Computed values

At the r2SCAN+rVV10 level, AlBi2Se2BrCl4 (P-1, triclinic) shows a mass per unit volume of 4.94 g/cc, a formation energy ΔE_cp relative to the most competing phases of -6 meV per atom and an E_coh of 3.28 eV atom⁻¹.

At the r2SCAN+rVV10 level, InTlRb2Te4 (I-4, tetragonal) shows a magnetic moment of 0.00 μB per atom.

According to r2SCAN+rVV10, NaCrSe2 (R-3m) (remark: the magnetic order is undecided) has a magnetic moment of 0.75 μB per atom. In experiments on it, the saturation moment per atom is 0.75 μB (single crystal, in a saturating field, 2 K, SQUID magnetometry).

According to r2SCAN+rVV10, CrFeCs2S4 (C2, monoclinic) (remark: the magnetic order is undecided) has a magnetic moment of 0.00 μB per atom.

At the HSE level, Au2RbIBr6 (P1, triclinic) shows a calculated E_g of 1.46 eV.

According to r²SCAN, TiTc2O6 (P42/mnm) has a calculated direct band gap of 1.08 eV.

At the HSE level, Ca2PN3 (Cmce, orthorhombic) shows a calculated direct band gap of 3.94 eV.

At the r2SCAN+rVV10 level, NaCuSnS3 (Cmcm) shows a mass per unit volume of 4.25 g/cc, a formation energy ΔE_cp relative to the most competing phases of 105 meV per atom and an E_coh of 3.64 eV atom⁻¹.

At the HSE level, SiNBr (Iba2, orthorhombic) shows a calculated E_g of 5.63 eV.

At the r²SCAN level, ZnNaPO4 (P2_1/c, monoclinic) shows a mass per unit volume of 3.19 g/cc, a formation energy ΔE_cp relative to the most competing phases of -37 meV per atom and an E_coh of 4.75 eV atom⁻¹.

At the r²SCAN level, B2SeS2 (P2_1/m, monoclinic) shows a magnetic moment of 0.00 μB per atom.

At the r2SCAN+U level, ferberite (WFeO4) shows a V/N of 11.3 Å3/atom. Measurements on it find a volume of 11.13 Å³/atom (diffraction).

At the r2SCAN+U level, NiLiO2 (C2/m, monoclinic) shows a magnetic moment of 0.00 μB per atom.

At the r²SCAN level, Ru2BaO6 (F222, orthorhombic) shows a mass per unit volume of 5.86 g/cc, a formation energy ΔE_cp relative to the most competing phases of 66 meV per atom and an E_coh of 5.12 eV atom⁻¹.

At the r2SCAN+rVV10 level, CdAg2Se2 (P-3m1, trigonal) shows a bulk modulus B_0 of 72 GPa.

According to GGA-PBE, AlSc2Si (Fm-3m, cubic) has a V/N of 18.7 Å3/atom.

According to HSE, Bi2PbSr4Rb2 (I4/mmm, tetragonal) has a calculated E_g of 0.87 eV.

At the HSEsol level, SrAg2ZrSe4 (I222) shows a calculated direct band gap of 1.23 eV, a mass per unit volume of 5.63 g/cc and a formation energy ΔE_cp relative to the most competing phases of 129 meV per atom.

At the r²SCAN level, Mn2CaO4 (Fddd, orthorhombic) shows a V/N of 11.7 Å3/atom. In experiments on Mn2CaO4 (Pbcm), the volume is 10.91 Å³/atom (300 K, diffraction).

At the r²SCAN level, AgCu4Gd (F-43m, cubic) shows an abs(ΔV) per H atom added of 3.4 Å3.

At the HSE level, CuAg3I4 (P-43m, cubic) shows a calculated E_g of 2.43 eV.

According to r2SCAN+rVV10, BeTi2 (P4/mmm, tetragonal) has a V/N of 14.9 Å3/atom.

According to GGA-PBE, marcasite-type FeP2 (Pnnm) has a formation energy from the elements of -0.57 eV atom⁻¹. When it is measured, the formation enthalpy is -46 kcal/mol, or -0.665 eV/atom (298 K).

At the r2SCAN+D4 level, LuOHCl2 (C2/m, monoclinic) shows a magnetic moment of 0.00 μB per atom.